{"formula": "InGaAl2N4", "sg": "P-42m", "case": "neutral In vacancy, 32-atom cell", "xc": "r²SCAN", "net spin magnetic moment per cell [μB]": 3, "maximum local spin moment [μB]": 0.511}
{"formula": "Co2B (dicobalt boride)", "sg": "I4/mcm, tetragonal", "xc": "GGA-PBE", "volume per atom [Å3/atom]": 9, "expt.": "volume = 8.85 Å³/atom (diffraction)"}
{"formula": "In2Al3P2As3", "sg": "R3m, rhombohedral", "case": "(11-20)-oriented surface, d_slab = 4.1 Å", "xc": "GGA-PBE", "mean nearest-neighbour (NN) spacing [angstrom]": 2.414, "separation of the film's two opposite outermost atomic planes [angstrom]": 2.944, "minimum interatomic distance [angstrom]": 2.307}
{"formula": "covellite CuS", "sg": "P63/mmc", "case": "(0001) surface, 13.7 Å film", "xc": "GGA-PBE", "mean nearest-neighbour (NN) spacing [angstrom]": 2.226, "separation of the film's two opposite outermost atomic planes [angstrom]": 10.98, "minimum interatomic distance [angstrom]": 2.193}
{"formula": "Hf2ZrSnO8", "sg": "Pmmm", "xc": "SevenNet-0 (machine-learned potential)", "G_H [GPa]": 86.23, "isotropic Young's modulus in the Voigt–Reuss–Hill (VRH) scheme [GPa]": 224.4, "frequency of the highest optical mode at Γ in the computed cell [cm⁻¹]": 729.1, "enthalpy of mixing ΔH_mix from the Pmmm end members HfSnO4 and HfZrO4 [meV/atom]": 0.022, "Poisson's ratio (Hill)": 0.301, "polycrystalline longitudinal sound velocity [km/s]": 6.361}
{"formula": "wurtzite aluminum phosphide", "sg": "P63mc, hexagonal", "case": "(10-10)-oriented surface, d_slab = 13.4 Å", "xc": "r²SCAN+D3(BJ)", "remark": "doubtful: it includes the strain energy of another functional's geometry", "specific surface energy [J/m²]": 1.1}
{"formula": "Pd2GeSi", "sg": "Pmn21, orthorhombic", "xc": "GGA-PBEsol", "volume per atom [Å3/atom]": 15}
{"formula": "ThPb", "sg": "R-3m, rhombohedral", "case": "(11-20)-oriented surface, d_slab = 8.7 Å", "xc": "GGA-PBEsol", "specific surface energy [J/m²]": 1.0}
{"formula": "CdPbSTe", "sg": "R3m, rhombohedral", "case": "Bi_Pb, substituted fraction x = 1/7", "xc": "PET-MAD-S 1.6 (machine-learned potential)", "ΔE_sub [eV]": 0.7}
{"formula": "tetragonal BTO", "case": "neutral Ti_Ba, supercell of 40 atoms", "xc": "GGA-PBEsol", "remark": "doubtful: the moment doesn't fit the electron count, so bands are partly filled on this k-mesh", "calculated largest gap near E_F [eV]": 2.347, "calculated HOMO-LUMO energy gap ΔE_HL [eV]": 0.000, "expt.": "undoped BaTiO3 (P4mm): band gap = 3.05 eV (ceramic, 298 K)"}
{"formula": "Ti3AlN4", "sg": "P3m1, trigonal", "xc": "r²SCAN", "volume per atom [Å3/atom]": 12}
{"formula": "InAlPAs", "sg": "R3m, rhombohedral", "case": "(11-20)-oriented surface, d_slab = 6.1 Å", "xc": "HSE06", "calculated smallest direct gap [eV]": 1.060}
{"formula": "VCo2Sn", "sg": "Fm-3m", "case": "(110) surface, 4.2 Å film", "xc": "LDA", "remark": "doubtful: it includes the strain energy of another functional's geometry", "specific surface energy [J/m²]": 1.6}
{"formula": "hexagonal lanthana", "sg": "P-3m1, trigonal", "case": "P_O (4-fold site), 16.7% P-doped", "xc": "HSE06+D4", "remark": "doubtful", "net spin magnetic moment per cell [μB]": 0.120, "maximum local spin moment [μB]": 0.087}
{"formula": "ilmenite CdSnO3", "sg": "R-3", "case": "(11-20) surface, 8.2 Å film", "xc": "GGA-PBE", "calculated smallest direct gap [eV]": 1.252, "expt.": "bulk CdSnO3 (ilmenite, R-3): band gap = 3.07 eV"}
{"formula": "CuAu-ordered Ga2AsP", "sg": "P-4m2", "xc": "PBE+D3", "Debye temperature derived from elastic moduli [K]": 365.1}
{"formula": "AlN (aluminum nitride)", "case": "neutral H_i, supercell of 36 atoms", "xc": "r²SCAN+D3(BJ)-ATM", "net spin magnetic moment per cell [μB]": 1, "maximum local spin moment [μB]": 0.470}
{"formula": "Fe3Co2Ni3", "sg": "Pm, monoclinic", "xc": "PET-OMat-S (machine-learned potential)", "enthalpy of formation [eV atom⁻¹]": 0.0}
{"formula": "HfAsI", "sg": "P3m1, trigonal", "case": "ε_biaxial = -1%, strain plane (0001) in the ordered-cell basis", "xc": "PBE+D3(BJ)", "a [angstrom]": 3.816, "c [angstrom]": 6.379}
{"formula": "omega-hafnium", "case": "(0001)-oriented surface, d_slab = 7.1 Å", "xc": "GGA-PBE", "remark": "doubtful: it includes the strain energy of another functional's geometry", "specific surface energy [J/m²]": 1.7}
{"formula": "HfMo2S6", "case": "sheet", "xc": "GGA-PBEsol", "mean nearest-neighbour (NN) spacing [angstrom]": 2.432, "height difference Δz between the highest and lowest atoms [angstrom]": 3.097, "a [angstrom]": 5.673, "average bond length from Mo to its 6 closest atoms [angstrom]": 2.427}
{"formula": "YInN2", "sg": "R-3m, rhombohedral", "case": "neutral Vac_Y, 28-atom cell, chemical potentials of the pure elements", "xc": "WC", "remark": "doubtful: it includes the strain energy of another functional's geometry", "ΔE_f [eV]": 8.6}
{"formula": "Ta2Nb2TeSe7", "case": "ultrathin sheet", "xc": "RPBE", "remark": "doubtful", "workfunction [eV]": 4.7}
{"formula": "spinel cadmium indate", "case": "neutral In_i, 28-atom cell, chemical potentials of the pure elements", "xc": "GGA-PBE", "ΔE_f [eV]": 3.3}
{"formula": "ZrTiSe2Te2", "sg": "Pm, monoclinic", "xc": "r²SCAN", "calculated bandgap [eV]": 0.0}
{"formula": "MnNbO4", "sg": "I-4m2, tetragonal", "case": "(100)-oriented surface, d_slab = 5.9 Å", "xc": "GGA-PBE", "mean nearest-neighbour (NN) spacing [angstrom]": 1.869, "separation of the film's two opposite outermost atomic planes [angstrom]": 5.992, "minimum interatomic distance [angstrom]": 1.720}
{"formula": "MnP-type molybdenum monoarsenide", "xc": "GGA-PBE", "density of states within about 0.2 eV of the Fermi energy [states/eV per atom]": 0.616}
{"formula": "YLuTa2O8", "sg": "P2, monoclinic", "xc": "SevenNet-l3i5 (machine-learned potential)", "incompressibility [GPa]": 78}
{"formula": "Cd2SnS3", "sg": "P-3m1", "case": "neutral S vacancy (next to 3 Cd and 3 Sn), 24-atom cell", "xc": "r²SCAN", "calculated largest gap near E_F [eV]": 0.249, "calculated HOMO-LUMO energy gap ΔE_HL [eV]": 0.041}
{"formula": "TiWS4", "sg": "Cm", "xc": "r²SCAN+D3(BJ)", "volume per atom [Å3/atom]": 18}
{"formula": "PdNiGe2", "sg": "Pmm2", "xc": "PET-OMat-S (machine-learned potential)", "enthalpy of formation [eV atom⁻¹]": -0.3}
{"formula": "RuIr", "sg": "R-3m, rhombohedral", "case": "(11-20)-oriented surface, d_slab = 8.1 Å", "xc": "GGA-PBE", "specific surface energy [J/m²]": 2.9}